We ran a learned potential, harmonic, on a structure that the potential relaxed and DFT didn't on Hg2InGa3Te8 (P-4, No. 81) and found that its lowest optical phonon at Γ (negative if imaginary) by a learned potential is 31 cm⁻¹, its highest phonon at Γ without the LO shift by a learned potential is 227 cm⁻¹, its lowest phonon among the waves that double the cell (negative if imaginary) by a learned potential is 24 cm⁻¹, its most imaginary phonon (negative, or 0 if there is none) by a learned potential is 0 cm⁻¹, its top of the phonon spectrum by a learned potential is 227 cm⁻¹ and its mean phonon frequency by a learned potential is 115 cm⁻¹.
As measured, MnGaGe (P4/nmm) has an ordered moment of 1.66 μB (Cu2Sb type, for Mn, M(I) site) and a saturation magnetisation of 0.417 T (293 K). We ran DFT (r2SCAN) on MnGaGe (P4/nmm, No. 129) and found that its largest atomic moment is 3.42 μB, its magnetisation is 0.00 T, its size of the spin polarisation at Fermi level is 0.0 % and its lead of parallel spins over the best other order is -17.8 meV per magnetic atom.
We ran DFT (r2SCAN) on Zn2MnPI3 (Pmmn, No. 59) and found that its computed band gap is 1.0 eV.
We ran DFT-PBE on Tl2PbF4 (I4/mmm) and found that its density is 7.02 g/cm³, its energy above competing phases is 0 meV/atom and its cohesive energy is 3.66 eV/atom.
We ran DFT (r2SCAN) on Ba2LuO3Cl (P4/nmm, No. 129) and found that its computed band gap is 3.6 eV.
We ran DFT (r2SCAN) on Ta2Ni3Ir2Pt (P21/m, No. 11) and found that its density is 16.99 g/cm³, its cohesive energy is 6.78 eV/atom and its states at Fermi level is 0.445 per eV per atom.
When Na2VO3 (Fddd) is calculated with r2SCAN+U (remark: the magnetic order is undecided), the largest atomic moment is 0.82 μB and the magnetisation is 0.18 T.
We ran HSEsol on ZrBrCl (P21/m, No. 11) and found that its volume is 25 Å³ per atom.
When VOCl (Pmmn) is measured, the volume is 16.44 Å³/atom (diffraction). When vanadium(III) oxychloride (Pmmn, No. 59) is calculated with r2SCAN+U+rVV10, the volume is 16 Å³ per atom.
When Hf4Ta2O13 (C2) is calculated with hybrid DFT (HSE06), the computed band gap is 4.9 eV.
Experimentally, CuAlO2 (R-3m) has a density of 5.06 g/cm³ (delafossite). When delafossite CuAlO2 (R-3m) is calculated with r2SCAN+rVV10, the density is 5.18 g/cm³, the energy above competing phases is -23 meV/atom and the cohesive energy is 5.72 eV/atom.
We ran r2SCAN+rVV10 on Tl2ZnSnSe4 (I-42m, No. 121) and found that its volume is 27 Å³ per atom.
When Hg8O5Br2 (P1) is calculated with r2SCAN+rVV10, the net magnetic moment is 0.0 μB per atom.
We ran DFT (r2SCAN) on BaOs4Sb12 (Im-3) and found that its density is 9.43 g/cm³, its energy above competing phases is -26 meV/atom, its cohesive energy is 4.06 eV/atom and its states at Fermi level is 0.75 per eV per atom.
When SnGe2Si (I-42d) is calculated with hybrid DFT (HSE06), the computed band gap is 1.0 eV.
We ran DFT (r2SCAN) on Sc4BeSi5 (P4/m, No. 83) and found that its net magnetic moment is 0.0 μB per atom.
We ran DFT-PBE on ScNiSi (F-43m, No. 216) and found that its formation energy is -0.6 eV per atom.
We ran r2SCAN+U on LiMgFeF6 (Pc, No. 7) and found that its volume is 11 Å³ per atom.
In experiments on CuInS2 (I-42d), the volume is 21.22 Å³/atom (diffraction). When CuAu-type copper indium sulfide is calculated with hybrid DFT (HSE06), the volume is 22 Å³ per atom.
When KSr2GdTe4 (I4/mmm, No. 139) is calculated with r2SCAN+rVV10, the net magnetic moment is 0.0 μB per atom.
As measured, FeAsO4 (P21/c) has a formation enthalpy of -899 kJ/mol, or -1.553 eV/atom (298.15 K, calorimetry). We ran DFT (r2SCAN) on ferric arsenate (P3121, No. 152) and found that its formation energy is -1.4 eV per atom.
When KCr3V2S8 (C2/m, No. 12) is calculated with DFT (r2SCAN), the density is 3.54 g/cm³, the energy above competing phases is 7 meV/atom, the cohesive energy is 4.36 eV/atom and the states at Fermi level is 0.07 per eV per atom.
We ran DFT (r2SCAN) on Y12Ni5Si2 (Imm2) and found that its density is 5.14 g/cm³, its cohesive energy is 4.69 eV/atom and its states at Fermi level is 0.685 per eV per atom.
We ran DFT (r2SCAN) on Mn2Co4GaTe (P4/mmm, No. 123) and found that its net magnetic moment is 1.4 μB per atom.
When ScAlGe (Cmcm, No. 63) is calculated with DFT-PBE, the density is 4.40 g/cm³, the energy above competing phases is -16 meV/atom, the cohesive energy is 4.35 eV/atom and the states at Fermi level is 0.34 per eV per atom.
We ran r2SCAN+U on Fe4SiO5(PO4)F (I-4m2, No. 119) and found that its net magnetic moment is 0.0 μB per atom.
When V3W2Os3 (Pm, No. 6) is calculated with DFT (r2SCAN), the net magnetic moment is 0.0 μB per atom.
In experiments on Zn3WN4 (Pmn21), the band gap is 4.0 eV (powder, diffuse reflectance). When Zn3WN4 (Pmn21) is calculated with hybrid DFT (HSE06), the computed band gap is 3.9 eV.
When TiPt2 (I4/mmm, No. 139) is calculated with r2SCAN+D4, the formation energy is -0.9 eV per atom.
We ran DFT (r2SCAN) on NiIn3 (P42/mnm, No. 136) and found that its net magnetic moment is 0.0 μB per atom.
We ran DFT (r2SCAN) on Lu2Th3C (R-3m, No. 166) and found that its net magnetic moment is 0.0 μB per atom.
When La5CuCd4 (P4/mmm, No. 123) is calculated with DFT (r2SCAN), the formation energy is -0.3 eV per atom.